Computed values

3R-LaCuO2 by PBEsol+D3(BJ) (remark: without LO-TO splitting) -> highest zone-center phonon 651 cm⁻¹; vs measured: highest zone-centre phonon 652 cm⁻¹ (3-layer polytype, powder, Raman)
RbCsAg3AuAs2 (Cm) by HSE (remark: without LO-TO splitting) -> highest zone-center phonon 289 cm⁻¹
SrMgTl2Cl6 (R-3) by HSE (remark: without LO-TO splitting) -> highest zone-center phonon 257 cm⁻¹
Na2CdZn3AlGaS8 (P1), in the unit cell of Ag2CdZn3AlGaS8 by r²SCAN (remark: without LO-TO splitting) -> highest zone-center phonon 465 cm⁻¹
full-Heusler HfCo2Ga, uniaxially strained by -3% along [111] by HSE (remark: doubtful; without LO-TO splitting) -> highest zone-center phonon 235 cm⁻¹
Mn3Pb (Pm-3m) by SevenNet-0 (machine-learned potential) (remark: not the ground state; without LO-TO splitting) -> highest zone-center phonon 192 cm⁻¹
Ga3BN3As (P3m1) by r²SCAN (remark: without LO-TO splitting) -> highest zone-center phonon 887 cm⁻¹
MgCoB (P4/nmm) by PET-OMat-S (machine-learned potential) (remark: without LO-TO splitting) -> highest zone-center phonon 526 cm⁻¹